First-principles data

## cubic intermetallic Mn2CoSn in F-43m, -2% (111) biaxial strain
WC results
remark: doubtful: the run may have ended in a false, metastable or unconverged electronic or spin state
spin polarisation of the electronic states near the Fermi level: -55.00 %
maximum local spin moment: 3.106 μ_B

## InCrO2 in R-3m, +1.5% biaxial strain in the (11-20) plane, other dimensions held
optB88-vdW results
remark: doubtful
spin polarisation of the electronic states near the Fermi level: 63.91 %

## tetragonal intermetallic Mg3Sc4Ir in P4/mmm
HSE06 results
spin polarisation of the electronic states near the Fermi level: 6.08 %

## trigonal gold chromium oxide Au2CrO2 in P-3m1, -0.5% (0001) biaxial strain
r2SCAN results
spin polarisation of the electronic states near the Fermi level: 85.90 %
maximum local spin moment: 2.403 μ_B
E_strain: 0.628 meV atom⁻¹
mean in-plane normal stress in the tension-positive convention: -1.527 GPa

## tetragonal intermetallic V4RhAu3 in I4/mmm, using the Ta4RhAu3 cell parameters
r2SCAN results
spin polarisation of the electronic states near the Fermi level: 32.82 %
maximum local spin moment: 1.902 μ_B

## cubic manganese palladium bismuth antimonide Mn4Pd4BiSb3 in P-43m
r2SCAN results
spin polarisation of the electronic states near the Fermi level: 30.70 %
Hill-averaged shear modulus GH: 28.29 GPa
Young's modulus E in the Hill approximation: 77.52 GPa
C11: 124.0 GPa
C12: 87.32 GPa
C44: 37.86 GPa

## tetragonal erbium iron silicide ErFe2Si2 in I4/mmm, -2% (001) biaxial strain
PBEsol results
spin polarisation of the electronic states near the Fermi level: -77.56 %
maximum local spin moment: 2.629 μ_B
mean in-plane normal stress in the tension-positive convention: -3.850 GPa

## cubic barium ruthenium zinc oxide Ba2RuZnO6 in Fm-3m, uniaxially strained by +2% along [111]
HSE06 results
remark: not the ground state
spin polarisation of the electronic states near the Fermi level: 100 %

## Tl2VF6 in Fm-3m, +1.6% uniaxial strain along [111]
r2SCAN results
spin polarisation of the electronic states near the Fermi level: 100 %
uniaxial stress (tension positive): 0.226 GPa

## hexagonal cadmium cobalt germanide CdCo3Ge2 in P6/mmm
HSE06 results
remark: doubtful
spin polarisation of the electronic states near the Fermi level: -9.42 %

## tetragonal intermetallic CePdGa6 in P4/mmm
r2SCAN results
spin polarisation of the electronic states near the Fermi level: 29.78 %
maximum local spin moment: 1.004 μ_B

## rhombohedral LaFeO3 in R-3c, uniaxially strained by -3% along [0001]
r2SCAN results
spin polarisation of the electronic states near the Fermi level: -15.72 %
maximum local spin moment: 3.986 μ_B
E_strain: 8.353 meV atom⁻¹
uniaxial stress (tension positive): -7.006 GPa
experiment: unstrained LaFeO3 (orthorhombic perovskite, Pnma): ordered moment 4.6 μB (for Fe)

## cubic potassium hafnium ruthenium oxide K2HfRuO6 in Fm-3m
HSE06 results
spin polarisation of the electronic states near the Fermi level: 99.99 %
maximum local spin moment: 1.300 μ_B

## KErPo2 in P63/mmc
PBEsol results
spin polarisation of the electronic states near the Fermi level: -86.15 %
maximum local spin moment: 2.606 μ_B

## tetragonal dysprosium ruthenium silicide DyRuSi3 in I4mm
HSE06 results
spin polarisation of the electronic states near the Fermi level: -4.19 %
maximum local spin moment: 5.034 μ_B

## hexagonal intermetallic NiPd5 in P-62m
PBEsol results
spin polarisation of the electronic states near the Fermi level: -62.30 %
Hill-averaged shear modulus GH: 54.77 GPa
Young's modulus E in the Hill approximation: 150.7 GPa
C11: 295.9 GPa
C12: 163.6 GPa
C13: 149.4 GPa

## orthorhombic iridium ruthenium platinum oxide IrRuPt2O8 in Immm
r2SCAN results
spin polarisation of the electronic states near the Fermi level: -10.93 %

## cubic manganese nickel bismuth antimonide Mn4Ni4BiSb3 in P-43m
AM05 results
remark: doubtful
spin polarisation of the electronic states near the Fermi level: 56.96 %

## rhombohedral magnesium iron fluoride MgFeF6 in R-3
r2SCAN results
spin polarisation of the electronic states near the Fermi level: 100 %
maximum local spin moment: 3.390 μ_B

## TiHg in P4/mmm
r2SCAN results
spin polarisation of the electronic states near the Fermi level: 22.03 %
maximum local spin moment: 1.011 μ_B

## L12 Pt3Ni in Pm-3m
PBEsol results
remark: doubtful
spin polarisation of the electronic states near the Fermi level: -44.15 %

## cubic dysprosium platinum bismuth antimonide Dy4Pt4BiSb3 in P-43m
PBEsol results
spin polarisation of the electronic states near the Fermi level: -90.07 %
maximum local spin moment: 4.809 μ_B

## RuCd2 in P4/mmm
r2SCAN results
remark: doubtful
spin polarisation of the electronic states near the Fermi level: 33.58 %

## MnAl in P4/mmm, at 15 GPa
HISS results
spin polarisation of the electronic states near the Fermi level: -40.82 %
maximum local spin moment: 3.761 μ_B
experiment: MnAl (τ, P4/mmm) at ambient pressure: ordered moment 1.94 μB (for Mn)

## Tm2In in P63/mmc, at 3 GPa
PBEsol results
spin polarisation of the electronic states near the Fermi level: -89.88 %
maximum local spin moment: 1.359 μ_B

## cubic intermetallic BaCoIn3 in Pm-3m, using the BaRuIn3 cell parameters
r2SCAN results
remark: doubtful
spin polarisation of the electronic states near the Fermi level: 7.89 %

## tetragonal Hf3V3C5N in P4/mmm
HSE12 results
remark: doubtful
spin polarisation of the electronic states near the Fermi level: 41.94 %

## rhombohedral titanium vanadium molybdenum oxide TiVMo2O6 in R3, +3.6% (0001) biaxial strain
r2SCAN results
remark: doubtful: two programs disagree under PBEsol
spin polarisation of the electronic states near the Fermi level: 72.04 %

## VFeSb in P63/mmc, -1.5% uniaxial strain along [1-100]
optB86b-vdW results
remark: doubtful
spin polarisation of the electronic states near the Fermi level: 9.50 %
maximum local spin moment: 0.248 μ_B

## hexagonal intermetallic MnGa2Sn6 in P-62m
AM05 results
remark: not the ground state; doubtful
spin polarisation of the electronic states near the Fermi level: -12.84 %

## tetragonal hafnium molybdenum nickel germanide HfMoNi2Ge4 in P4mm
r²SCAN+rVV10 results
spin polarisation of the electronic states near the Fermi level: -39.26 %
maximum local spin moment: 0.384 μ_B

## Nb3Co in Pm-3n, on the lattice of Nb3Rh
r2SCAN results
spin polarisation of the electronic states near the Fermi level: 8.26 %
maximum local spin moment: 1.380 μ_B